Computed values

[QSGW] N₈Si₅Sr₂ (space group Pmn2₁), using the r²SCAN-relaxed structure: calculated E_g (direct) = 6.08 eV; vs expt.: optical gap = 4.68 eV (at an unstated temperature, by diffuse reflection, on a powder)
[HSEsol] CoSn-type PbRh: lattice parameter a = 5.626 Å, lattice parameter c = 4.395 Å; vs expt.: a = 5.678, c = 4.428 Å (CoSn type, X-ray diffraction)
[vdW-DF-cx] antiperovskite CMgNi₃: magnetization M = 0.00 μB/atom
[SCAN] clinopyroxene calcium magnesium disilicate: calculated E_g (direct) = 5.97 eV
[r²SCAN0] HI₃O₉Sr (space group P2₁/c): lattice parameter a = 7.032 Å, b lattice parameter = 16.032 Å, lattice parameter c = 7.361 Å, ∠(a, c) = 93.08 °
[PBE0] KTA (KTA): ε_∞ = 3.18
[HSE06+D3] rock salt potassium hydride: enthalpy of formation = -0.31 eV atom⁻¹; vs expt.: formation enthalpy = -57.74 kJ/mol (powder, 298.15 K, National Bureau of Standards evaluation of thermochemical measurements)
[PBE+D3] spherocobaltite (cobalt(II) carbonate) (remark: D3 may have made this false): enthalpy of formation = -1.12 eV atom⁻¹; vs expt.: formation enthalpy = -172.7 kcal/mol, or -1.498 eV/atom (298 K)
[PBE0] gallium trifluoride (space group R3̄c): V/N = 12.2 Å³ per atom; vs expt.: volume = 11.77 Å³/atom (293 K, diffraction)
[PBE0] rock-salt TaC (space group Fm-3m): V/N = 11.0 Å³ per atom; vs expt.: volume = 11.04 Å³/atom (diffraction)
[r²SCANh] chromium monosulfide (space group C2/c): spin moment per Cr atom = 3.40 μ_B; vs expt.: ordered moment = 3.4 μB (for Cr, 77 K)
[GGA-PBEsol] CeCu2Si2 (space group I4/mmm): G (polycrystalline average) = 80.1 GPa, E_iso = 199 GPa, Poisson's ratio (polycrystalline average) = 0.244, C11 = 231 GPa, C12 = 59.1 GPa, C13 = 93.7 GPa
[B3LYP] tetragonal lead titanium oxide (space group P4mm) (remark: it relaxed far from the starting structure): enthalpy of formation = -2.54 eV atom⁻¹; vs expt.: formation enthalpy = -1198.7 kJ/mol (macedonite, 298.15 K)
[vdW-DF-cx] Au₂Hf (space group I4/mmm): enthalpy of formation = -0.61 eV atom⁻¹
[RPBE] orthoferrite YFO (remark: the highest of several in any direction): LO(Γ) frequency = 543 cm^-1
[revPBE+D3] 211 MAX phase chromium aluminium carbide (remark: in its own antiferromagnetic order): magnetization M = 0.00 μB/atom
[PBE+D3] chalcopyrite ZGP (space group I4̄2d): G (polycrystalline average) = 50.8 GPa, E_iso = 126 GPa, Poisson's ratio (polycrystalline average) = 0.244, C11 = 128 GPa, C12 = 58.6 GPa, C13 = 59.9 GPa
[LDA] defect chalcopyrite cadmium indium telluride (space group I4̄): enthalpy of formation = -0.31 eV atom⁻¹
[GGA-PBE] Pb2V2O5(SeO3)2 (space group P-1): enthalpy of formation = -1.56 eV atom⁻¹
[r²SCAN+U+rVV10] molybdenum(II) iodide (space group Cmce): spin moment per Mo atom = 0.00 μ_B
[revPBE] LiMnPO4 (space group Pnma): lattice parameter a = 10.658 Å, b lattice parameter = 6.220 Å, lattice parameter c = 4.836 Å; vs expt.: a = 10.456 Å (olivine, powder XRD, on the paper's own axes)
[optB88-vdW] zirconium orthosilicate (space group I4₁/amd): C33 = 449 GPa, C44 = 104 GPa, C66 = 46.3 GPa; vs expt.: C33 = 490.8 GPa (single crystal, 295 K, adiabatic), C44 = 113.3 GPa (zircon), C66 = 48.5 GPa (zircon, single crystal, nonmetamict)
[AM05] orthorhombic LaFeO3 (space group Pnma): V/N = 11.2 Å³ per atom; vs expt.: volume = 12.11 Å³/atom (diffraction)
[BEEF-vdW] cubic sodium chlorate: lattice parameter a = 6.722 Å; vs expt.: a = 6.568 Å (298 K)
[DD-RSH-CAM with spin-orbit coupling] K2AgIn3Se6 (space group C2/c), on the r2SCAN+rVV10 structure: calculated E_gap = 2.69 eV
[rev-vdW-DF2] alpha-Li2IrO3 (space group C2/m): lattice parameter a = 5.054 Å, b lattice parameter = 8.948 Å, lattice parameter c = 5.118 Å, ∠(a, c) = 109.00 °; vs expt.: a = 5.175, b = 8.936, c = 5.119 Å (single crystal, 295 K, single-crystal X-ray diffraction, on the paper's own axes)
[r²SCANh] strontium bismuth niobium oxide (space group Cmc2₁): V/N = 13.8 Å³ per atom; vs expt.: volume = 13.53 Å³/atom (diffraction)
[r²SCAN-L] alpha-BeCl2 (space group Ibam): lattice parameter a = 5.314 Å, b lattice parameter = 9.892 Å, lattice parameter c = 5.227 Å; vs expt.: a = 5.285, b = 9.807, c = 5.227 Å (diffraction, on the paper's own axes)
[B3LYP] γ-Ge3N4 (space group Fd-3m), on the r2SCAN structure: calculated E_gap = 3.86 eV
[vdW-DF2] skutterudite cobalt triantimonide: V/N = 26.5 Å³ per atom; vs expt.: volume = 23.69 Å³/atom (diffraction)
[r²SCAN] InPS₄ (space group I4̄): cohesive energy per atom = 3.41 eV atom⁻¹
[revPBE] chalcopyrite cadmium tin diarsenide (space group I4̄2d): calculated E_gap = 0.00 eV; vs expt.: band gap = 0.26 eV (chalcopyrite, 298 K)